Calculated properties

When a neutral tin-site vacancy in Sn2Ni8Sb (Immm) (cell size N_atoms = 33) is calculated with PBEsol, the density of states within about 0.4 eV of the Fermi level is 0.969 states/eV per atom. We ran LDA on platinum incorporated on the aluminum sublattice in AlCoMn2 (F-43m) (1 of 8 replaced) and found that its largest spin moment on one atom is 2.919 μB. We ran HSE06 on the (001) surface of CaCuP2 (Cmcm) (12.8 Å film) (remark: doubtful: it includes the strain energy of another functional's geometry) and found that its surface energy is 0.3 J/m2. We ran HSEsol on the (100) surface of Cs2TeCl4Br2 (I4/mmm) (3.8 Å thin film) and found that its electron affinity is 3.2 eV. When InTeS (P21/c) is calculated with r2SCAN, the lattice constant a is 7.180 Å, the lattice constant b is 5.152 Å, the lattice constant c is 9.175 Å, the density is 5.372 g/cm³, the mean distance to the nearest neighbour is 2.641 Å and the β of the conventional cell is 90.02 °. When indium incorporated on the hafnium sublattice in HfBaN2 (P4/nmm) (1 of 8 replaced) is calculated with PBEsol, the substitution energy is 5.8 eV. When antimony incorporated on the silicon sublattice (4-fold site) in CuPd4Sr2Si3 (P-4m2) (1 of 12 replaced) is calculated with PET-OMat-S (machine-learned potential), the substitution energy is -0.4 eV. When a neutral zirconium-site vacancy (site 3 of 3) in TiZr3SeTe7 (P3m1) (cell size N_atoms = 36) is calculated with r²SCAN+D3(BJ), the mean outward shift of the defect site's first shell of neighbours is 0.383 Å and the largest shift of a host atom is 0.943 Å. When Zr4CrZn3 (P4/mmm) is calculated with r2SCAN, the volume is 18 Å³/atom. When Hg substituting for In (next to 3 In and 6 La) in La3Co2In4 (P3) (1 in 12) is calculated with r²SCAN+SOC, the substitution energy is -0.3 eV. When Ti3Co2Cu3 (P-62m) is calculated with r2SCAN, the formation energy is -0.2 eV/atom. When the (100) surface of Ni2CaSiAs (I4mm) (7.9 Å thin film) is calculated with BLYP (remark: doubtful: it includes the strain energy of another functional's geometry), the surface energy is 0.8 J/m2. When a neutral P-on-N antisite (site 2 of 4) in GaAl5N4P2 (P3m1) (36-atom cell) is calculated with PBEsol, the calculated gap between filled and empty levels is 0.000 eV. We ran BEEF-vdW on the (10-10) surface of BaRh2In (P63/mmc) (12.0 Å film) (remark: doubtful: it includes the strain energy of another functional's geometry) and found that its surface energy is 1.1 J/m2. When the (11-20) surface of In3Ni2 (P-3m1) (8.7 Å thin film) is calculated with HSE06 (remark: doubtful: it includes the strain energy of another functional's geometry), the surface energy is 1.1 J/m2. We ran r2SCAN on hcp Ag (P63/mmc) and found that its lattice constant a is 2.909 Å and its lattice constant c is 4.731 Å. Experimentally, Ag (P63/mmc) has a = 2.93, c = 4.79 Å (diffraction).